Simulation summary

stannite SnCdCu2Te4, Zn replacing Cd (Zn_Cd), 1 in every 4 substituted | HISS (remark: doubtful) | theoretical largest gap near EF: 0.892 eV
CoNa4O4 (P-1), neutral Na vacancy (V_Na) (site 3 of 4), 36 atoms/cell | hybrid DFT (HSE06) (remark: not the ground state) | theoretical largest gap near EF: 0.939 eV | theoretical E_LUMO − E_HOMO: 0.138 eV | net spin magnetisation per cell: 19 μB | max. atomic spin moment ms: 3.196 μB
InSc2N3 (P2/m), neutral In vacancy (V_In), 24 atoms/cell | hybrid DFT (HSE06) (remark: doubtful: the moment doesn't fit the electron count, so bands are partly filled on this k-mesh) | theoretical largest gap near EF: 0.592 eV | theoretical E_LUMO − E_HOMO: 0.000 eV | net spin magnetisation per cell: 1.999 μB | max. atomic spin moment ms: 0.426 μB
tetragonal PbO | optB88-vdW | theoretical largest gap near EF: 1.253 eV | theoretical E_LUMO − E_HOMO: 1.253 eV [experimental value: band gap 1.8 eV (tetragonal alpha-PbO (litharge), single crystal, reflectivity)]